PBEsol predicts that PbIn2Zr2O4 in P-3m1 has a volume of 20.8 Å³ per atom.

r2SCAN predicts that muriate of potash (KCl) in P6_3/mmc has a volume of 38.6 Å³ per atom. Experimentally, KCl (Fm-3m) has a volume of 30.94 Å³/atom (diffraction).

rev-vdW-DF2 predicts that BiBaPo2Te in P2_1/m has a volume of 37.8 Å³ per atom.

HSE06 gives NaLaO(OH)2 in Fmmm a volume of 13.3 Å³ per atom.

PBE predicts that Pt2MgNa in P4/mmm has a volume of 17.1 Å³ per atom.

r2SCAN gives TiP2 in C2/m a volume of 15.5 Å³ per atom.

r2SCAN+D4 predicts that GaN4O4F7 in P1 has a volume of 13.0 Å³ per atom.

r2SCAN predicts that NaSbBr2F2 in P-1 has a volume of 25.1 Å³ per atom.

r2SCAN predicts that TaRh2B2 in Imm2 has a volume of 11.2 Å³ per atom.

r2SCAN+D4 gives Ga2SeS in Pnma a volume of 23.3 Å³ per atom.

r2SCAN gives UBa3O6 in P2_1/c a volume of 18.5 Å³ per atom.

r2SCAN gives Na2SiOTe2 in P21 a volume of 26.4 Å³ per atom.

r2SCAN+rVV10 predicts that Pb5Te4Se in R-3m has a volume of 33.1 Å³ per atom.

r2SCAN+rVV10 gives NbK2O3F in I4mm a volume of 15.1 Å³ per atom.

r2SCAN gives ZnCuLuS3 in R3m a volume of 20.8 Å³ per atom.

r2SCAN gives dilithium nickel tetrafluoride (Li2NiF4) in I4/mmm a volume of 9.7 Å³ per atom.

r2SCAN predicts that SnCaCs2O4 in I-4 has a volume of 22.2 Å³ per atom.

r2SCAN+D4 predicts that PtLi2H2 in I4/mmm has a volume of 9.7 Å³ per atom.

r2SCAN+rVV10 gives Al2Li3 in P6_3/mmc a volume of 18.2 Å³ per atom.

optB86b-vdW predicts that Mo2TaSbS6 in C2/m has a volume of 19.9 Å³ per atom.

r2SCAN gives cubic yttrium hydride oxide in F-43m a volume of 12.2 Å³ per atom.

r2SCAN+rVV10 predicts that Cd3PCl3 in P-3m1 has a volume of 25.6 Å³ per atom. As measured, it has a volume of 25.71 Å³/atom (diffraction).

r2SCAN gives Ta2MgTlO6 in R3 a volume of 12.4 Å³ per atom.

r2SCAN+rVV10 predicts that NiCs2As2 in Cmcm has a volume of 32.0 Å³ per atom.

r2SCAN gives PbAgYb in P-6m2 a volume of 25.0 Å³ per atom.

r2SCAN gives PbMgNa2 in P6_3/mmc a volume of 28.5 Å³ per atom. In the lab, it shows a volume of 28.75 Å³/atom (293 K, diffraction).

r2SCAN gives RbB2F7 in C2 a volume of 15.9 Å³ per atom.

HSE06 predicts that TiMg2SiO6 in R-3 has a volume of 9.5 Å³ per atom.

r2SCAN predicts that Li4O3 in P-6m2 has a volume of 8.0 Å³ per atom.

r2SCAN+U predicts that MoLi3F6 in R32 has a volume of 10.8 Å³ per atom.

HSE06+D3 gives scandium oxyiodide (ScOI) in P4/nmm a volume of 19.8 Å³ per atom.

r2SCAN predicts that Ti2AgLaO6 in Fm-3m has a volume of 11.7 Å³ per atom.